| Formula | Space group | Case | Theory | Remark | Highest phonon wavenumber at q = 0 (without LO–TO splitting) [1/cm] | experimental value |
|---|---|---|---|---|---|---|
| SrMn₂O₈ | P3̄m1, #164 | - | PET-OMat-S+D3(BJ) (machine-learned potential) | without LO-TO splitting | 989 | - |
| YNi₄GaAl₂ | R3̄m, #166 | - | DFT (PBEsol) | without LO-TO splitting | 352 | - |
| SiO2 | P21/c | -1.5% biaxial strain in the (100) plane | r2SCAN meta-GGA | without LO-TO splitting | 1272 | unstrained SiO2 (P42/mnm): highest zone-centre phonon = 966.2 cm⁻¹ (Raman) |
| Sn₃Cd₄SeTe₆ | C2/m, #12 | - | PET-OMat-S (machine-learned potential) | without LO-TO splitting | 113 | - |
| CaMgZnSi2 | I-4m2 | - | HSE06 hybrid DFT | without LO-TO splitting | 437 | - |
| SrSc₂HfO₆ | P4/mmm, #123 | - | MACE-MPA-0+D3(BJ) (machine-learned potential) | without LO-TO splitting | 854 | - |
| RbHgCO₃F | P6̄m2, #187 | - | SevenNet-0 (machine-learned potential) | without LO-TO splitting | 1388 | - |
| Sc10CoRu | P-1 | - | MACE-MPA-0 (machine-learned potential) | without LO-TO splitting | 228 | - |